Calculations on KNd₂AgS₄ (space group Cmcm) with hybrid DFT (HSE06) (remark: 4f levels left out) yield a computed minimum direct band gap of 2.22 eV and a bandgap calculated with spin–orbit coupling (SOC) of 2.08 eV. With r2SCAN+U, we obtain for Y3VO6 (space group R-3) a computed minimum direct band gap of 1.57 eV. Calculations on magnesioferrite (magnesium ferrite) with DFT (r2SCAN) yield a computed minimum direct band gap of 1.45 eV. With hybrid DFT (HSE06), we obtain for Sr₆ZnHf(BO₃)₆ (space group R-3) a computed minimum direct band gap of 6.58 eV. With hybrid DFT (HSE06), we obtain for Mg₈ZnN₆ (space group C222) a computed minimum direct band gap of 2.12 eV, a crystallographic density D_x of 3.06 g/cc and an energy relative to competing phases of 249 meV atom⁻¹. With r2SCAN+U+rVV10, we obtain for alpha-MnMoO4-type chromium orthovanadate (space group C2/m) a computed minimum direct band gap of 2.41 eV. Calculations on BiZr2NbO8 (space group P-1) with hybrid DFT (HSE06) yield a computed minimum direct band gap of 4.18 eV. Calculations on CsSmCdSe₃ (space group Cmcm) with hybrid DFT (HSE06) (remark: 4f levels left out) yield a computed minimum direct band gap of 3.04 eV and a bandgap calculated with spin–orbit coupling (SOC) of 2.92 eV. When it is measured, the band gap is 2.47 eV (single crystal, (010) face) and the band gap is 2.45 eV (single crystal, (001) face). Calculations on CdBeTe₂ (space group Pna2₁) with hybrid DFT (HSE06) yield a computed minimum direct band gap of 2.73 eV and a bandgap calculated with spin–orbit coupling (SOC) of 2.41 eV. Calculations on Ag₂ZnSiO₄ (space group Pc) with hybrid DFT (HSE06) yield a computed minimum direct band gap of 2.30 eV, a crystallographic density D_x of 5.87 g/cc and an energy relative to competing phases of 12 meV atom⁻¹. With hybrid DFT (HSE06), we obtain for Ga₂SbP (space group I-42d) a computed minimum direct band gap of 1.61 eV and a bandgap calculated with spin–orbit coupling (SOC) of 1.48 eV. Calculations on SrEr₂O₄ (space group Pnma) with hybrid DFT (HSE06) (remark: 4f levels left out) yield a computed minimum direct band gap of 5.33 eV. Calculations on Ho₃ONSe₂ (space group C2/m) with hybrid DFT (HSE06) (remark: 4f levels left out) yield a computed minimum direct band gap of 2.99 eV. Calculations on MgAl(HAsO₄)(AsO₄)·2H₂O (space group P2₁) with hybrid DFT (HSE06) yield a computed minimum direct band gap of 5.78 eV. Calculations on WO₃ (tungstic oxide) (space group Pnma) with hybrid DFT (HSE06) yield a computed minimum direct band gap of 3.00 eV, a bandgap calculated with spin–orbit coupling (SOC) of 2.87 eV and a crystallographic density D_x of 7.00 g/cc. In experiments on WO3 (P21/c), the smallest direct gap is 3.5 eV (direct optical gap, photoelectrochemical), the band gap is 2.6 eV (bulk) and the density is 7.16 g/cm³ (specific gravity). With hybrid DFT (HSE06), we obtain for Cu₂HgSnSe₂S₂ (space group C2) a computed minimum direct band gap of 0.51 eV and a bandgap calculated with spin–orbit coupling (SOC) of 0.48 eV. Calculations on AgC₄N₃ (silver(I) tricyanomethanide) (space group Ima2) with r2SCAN+rVV10 yield a computed minimum direct band gap of 3.71 eV. Calculations on AgHg₂GaSe₄ (space group I-42m) with hybrid DFT (HSE06) yield a computed minimum direct band gap of 0.55 eV, a crystallographic density D_x of 6.81 g/cc and an energy relative to competing phases of 2 meV atom⁻¹. Calculations on Cu₂InGaSe₄ (space group I-4) with hybrid DFT (HSE06) yield a computed minimum direct band gap of 1.08 eV and a bandgap calculated with spin–orbit coupling (SOC) of 1.00 eV. With HSE06+D3, we obtain for SbAsS₃ (space group Pnma) a computed minimum direct band gap of 1.84 eV, a bandgap calculated with spin–orbit coupling (SOC) of 1.64 eV, a crystallographic density D_x of 4.40 g/cc and an energy relative to competing phases of 36 meV atom⁻¹. Experiment gives SbAsS3 (amorphous) an optical gap of 1.93 eV (film, 298 K, indirect allowed Tauc fit, as-prepared, optical transmission). Experiment gives SbAsS3 (getchellite, P21/c) a density of 3.98 g/cm³ (synthetic, X-ray density). Calculations on MgTa₂N₄ (space group Cmcm) with hybrid DFT (HSE06) yield a computed minimum direct band gap of 1.91 eV, a bandgap calculated with spin–orbit coupling (SOC) of 1.32 eV, a crystallographic density D_x of 9.50 g/cc and an energy relative to competing phases of 100 meV atom⁻¹. With hybrid DFT (HSE06), we obtain for La₂MgCrO₆ (space group P-1) a computed minimum direct band gap of 2.45 eV and a bandgap calculated with spin–orbit coupling (SOC) of 2.45 eV. With hybrid DFT (HSE06), we obtain for InGa₃O₆ (space group Cm) a computed minimum direct band gap of 3.77 eV. In experiments on In0.5Ga1.5O3 (alloy, monoclinic beta-Ga2O3 type (dominant), C2/m), the band gap is 4.55 eV (film). With hybrid DFT (HSE06), we obtain for Cu₂ZnGeTeS₃ (space group Cm) a computed minimum direct band gap of 1.13 eV and a bandgap calculated with spin–orbit coupling (SOC) of 1.10 eV. Calculations on TiSn₂O₆ (space group P4₂/mnm) with hybrid DFT (HSE06) yield a computed minimum direct band gap of 3.58 eV, a bandgap calculated with spin–orbit coupling (SOC) of 3.58 eV, a crystallographic density D_x of 6.15 g/cc and an energy relative to competing phases of 39 meV atom⁻¹. With hybrid DFT (HSE06), we obtain for Li₃PS₄ (lithium orthothiophosphate) (space group I-42m) a computed minimum direct band gap of 4.04 eV. With hybrid DFT (HSE06), we obtain for CdCr₂SeS₃ (space group Imm2) a computed minimum direct band gap of 1.87 eV. With hybrid DFT (HSE06), we obtain for Cs₂KSbBr₆ (space group Fm-3m) a computed minimum direct band gap of 3.59 eV and a bandgap calculated with spin–orbit coupling (SOC) of 3.47 eV. With hybrid DFT (HSE06), we obtain for Sc2ZrTi2N6 (space group Cmcm) a computed minimum direct band gap of 0.90 eV and a bandgap calculated with spin–orbit coupling (SOC) of 0.33 eV. Calculations on α-quartz GeO2 (space group P3121) with hybrid DFT (HSE06) yield a computed minimum direct band gap of 5.58 eV, a bandgap calculated with spin–orbit coupling (SOC) of 5.48 eV, a crystallographic density D_x of 4.11 g/cc and an energy relative to competing phases of 11 meV atom⁻¹. In experiments on it, the band gap is 6.6 eV (hexagonal, quartz type) and the density is 4.25 g/cm³ (hexagonal, 298 K). Calculations on SiCH₄Br (space group Pbca) with HSEsol yield a computed minimum direct band gap of 6.05 eV, a bandgap calculated with spin–orbit coupling (SOC) of 5.98 eV, a crystallographic density D_x of 1.99 g/cc and an energy relative to competing phases of 83 meV atom⁻¹. Calculations on mullite-type Al₅O₆(BO₃) with hybrid DFT (HSE06) yield a computed minimum direct band gap of 6.84 eV, a crystallographic density D_x of 2.94 g/cc and an energy relative to competing phases of -12 meV atom⁻¹. When it is measured, the density is 2.92 g/cm³ (ceramic, 99% dense).